DFT results

When monoclinic Cu₂SiS₃ (+3.6% uniaxial strain parallel to [001]) is calculated with r2SCAN+D4, the E(ε) − E(0) is 7.349 meV atom⁻¹ and the σ_uniaxial (tensile > 0) is 3.832 GPa.
When rock salt gallium(III) phosphide (space group Fm3̄m) is calculated with PET-OMat-S (machine-learned potential) (remark: without LO-TO splitting), the highest optical phonon frequency at Γ is 111 1/cm. Experimentally, GaP (F-43m) has a highest zone-centre phonon of 364.2 cm⁻¹ (far-infrared ellipsometry).
We ran PET-MAD-S 1.6 (machine-learned potential) on MgYCuZn (space group F-43m) and found that its bulk modulus B_0 is 63 GPa.
When K₂CaCdBi₂ (space group P4̄m2) is calculated with r2SCAN meta-GGA, the min. optical phonon freq. at Γ (imag. as negative) is 54.80 1/cm, the lattice thermal conductivity at 300 K, averaged over x, y and z is 1.247 W/(m K), the lattice thermal conductivity perpendicular to the c axis at 300 K is 1.520 W/(m K), the c-axis lattice thermal conductivity at 300 K is 0.699 W/(m K) and the isotropic average of the lattice thermal conductivity tensor at 300 K in the absence of isotopic disorder is 1.252 W/(m K).